When ordered Li₃P₀.₅As₀.₅ in P6̄m2 (+4.5% biaxial strain in the (10-10) plane) is calculated with optB86b-vdW, the hole conductivity effective mass (directional harmonic mean) is 0.458 m0, the ΔE vs. the undeformed cell is 15.79 meV atom⁻¹ and the average of the two in-plane principal stresses (tension taken as positive) is 3.558 GPa.

We ran PBE+D3(BJ) on Se2S in C2 (-1% biaxial strain in the (001) plane) (remark: doubtful) and found that its ε_s is 16.6.

When ScInGa₂O₆ in R3 is calculated with GGA-PBE, the E_form is -2.14 eV/atom.

When PbSi₂C₃ in Imm2 (+0.8% uniaxial strain along [010]) is calculated with PBEsol+D3(BJ), the hole conductivity effective mass (directional harmonic mean) is 0.865 m0, the ΔE vs. the undeformed cell is 0.846 meV atom⁻¹ and the axial stress under uniaxial loading (tensile positive) is 2.764 GPa.

We ran rSCAN on a 2D slab of PbZrBr₆ and found that its ionization energy is 7.34 eV.

When ZrTi3O8 in P-4m2 (-3.6% biaxial strain in the (110) plane) is calculated with GGA-PBE (remark: doubtful), the hole conductivity effective mass (directional harmonic mean) is 1.790 m0.

We ran LDA on LaLuO3 in P3m1 (remark: doubtful: it includes the strain energy of another functional's geometry) and found that its E_form is -3.72 eV/atom.

We ran GGA-PBE on ordered Sc₀.₅Al₀.₅N in R3̄m and found that its D_calc is 4.148 g/cm3, its average nearest-neighbor distance is 2.138 angstrom, its a-axis length is 3.049 angstrom, its c-axis lattice parameter is 29.81 angstrom and its Al-site bond length averaged over the 6 nearest neighbours is 2.103 angstrom.

When AgMg₄As₃ in P6̄m2 is calculated with revPBE, the volume per atom is 23.7 Å³ per atom.

We ran GGA-PBEsol on K₆OBr₄ in R3̄c and found that its E_form is -1.65 eV/atom.

We ran optB88-vdW on Au₂In in Amm2 (+1.5% biaxial strain in the (001) plane) and found that its electronic density of states near the Fermi level (within about 0.2 eV) is 0.281 states/eV per atom.

When ordered W₀.₅Mo₀.₅S₁.₂₅Se₀.₇₅ in Cm (+6.75% shear strain between [001] and [010]) is calculated with PBE+D3(BJ), the average nearest-neighbor distance is 2.414 angstrom, the shortest bond length from Mo to its first coordination sphere is 2.381 angstrom and the d_max from Mo to its first coordination shell is 2.531 angstrom.

When Ir₂PtPdSi₄ in Pm (+0.8% biaxial strain in the (001) plane) is calculated with GGA-PBEsol, the volume per atom is 14.6 Å³ per atom.

We ran HSE06@PBE on ordered Mg₀.₅Zn₀.₅Te in R3m (at 1.5 GPa) and found that its calculated bandgap energy is 2.33 eV.

We ran GGA-PBE on GeHfO₄ in P2₁/m and found that its calculated E_g (direct) is 4.323 eV.

We ran r²SCAN on ordered NbW₀.₇₅Mo₀.₂₅ in Pm and found that its electronic density of states near the Fermi level (within about 0.2 eV) is 0.634 states/eV per atom.

When BaNi2PAs in P4mm (spins ferromagnetic) is calculated with GGA-PBE, the E_form is -0.64 eV/atom.

When ordered PtNiGe₀.₂₅Si₁.₇₅ in Pm (-3.6% biaxial strain in the (001) plane) is calculated with GGA-PBE, the a-axis length is 7.701 angstrom, the length of lattice vector b is 3.390 angstrom, the c-axis lattice parameter is 8.260 angstrom, the D_calc is 9.924 g/cm3, the average nearest-neighbor distance is 2.337 angstrom and the shortest bond length from Ge to its first coordination sphere is 2.362 angstrom.

We ran PBE+D3(BJ) on Pd₃TeSe₅ in P3m1 and found that its electronic density of states near the Fermi level (within about 0.2 eV) is 0.433 states/eV per atom.

When KLiHI in P4mm (+1.5% biaxial strain in the (100) plane) is calculated with GW (G0W0 from PBE), the calculated E_g (direct) is 5.696 eV.

We ran GGA-PBE on TiWO5 in Pmc21 (+2% biaxial strain in the (001) plane) and found that its volume per atom is 17.1 Å³ per atom.

When a sheet of SnPtS4 (+3% uniaxial strain along a shortest lattice vector) is calculated with GGA-PBEsol, the hole conductivity effective mass (directional harmonic mean) is 0.497 m0, the ΔE vs. the undeformed cell is 8.212 meV atom⁻¹ and the σ_2D (uniaxial, tensile positive) is 2.411 N/m.

When Ti₄Nb₃Al₉ in P4/mmm (-1% biaxial strain in the (001) plane) is calculated with GGA-PBE, the electronic density of states near the Fermi level (within about 0.4 eV) is 0.623 states/eV per atom.

When tetragonal Ruddlesden-Popper Sr3Hf2O7 in I4/mmm (-2% uniaxial strain along [110]) is calculated with GGA-PBEsol, the calculated bandgap energy is 3.63 eV.

When TiSeTe in P-3m1 (-1% biaxial strain in the (0001) plane) is calculated with PBE+D3(BJ), the calculated bandgap energy is 0.00 eV.

When ScB₃N₄ in P6̄m2 (on the lattice of AlB3N4) is calculated with PBE+D3(BJ), the electronic density of states near the Fermi level (within about 0.2 eV) is 0.165 states/eV per atom.

Experimentally, Cs2TiCl6 (Fm-3m) has a formation enthalpy of -1797 kJ/mol, or -2.069 eV/atom. When vacancy-ordered double perovskite cesium hexachlorotitanate is calculated with PET-MAD-S 1.6 (machine-learned potential), the E_form is -2.17 eV/atom.

Experiment gives unstrained Ti2N (I41/amd) a volume of 12.58 Å³/atom (diffraction). We ran GFN1-xTB (tight binding) on delta′-dititanium nitride (-1.5% biaxial strain in the (001) plane) and found that its volume per atom is 12.1 Å³ per atom.

We ran MACE-MPA-0 (machine-learned potential) on Cu₂CoSe₃ in P6̄m2 and found that its volume per atom is 19.8 Å³ per atom.

We ran PBE+D3(BJ) on ordered Zr₀.₅Ti₀.₅Cl₄ in P2 and found that its shear modulus (VRH average) is 6.83 GPa, its aggregate Young's modulus Y (VRH) is 17.32 GPa and its ν_H is 0.269.

Measurements on CaGa2 (P6/mmm) find a = 4.31, c = 4.31 Å (AlB2 type). We ran GGA-PBEsol on CaGa2 in P6/mmm (started as P-3m1) and found that its D_calc is 4.669 g/cm3, its average nearest-neighbor distance is 2.727 angstrom and its c-axis lattice parameter is 3.932 angstrom.

We ran HSE on ZrSF₂ in P4/mmm and found that its calculated E_g (direct) is 2.138 eV.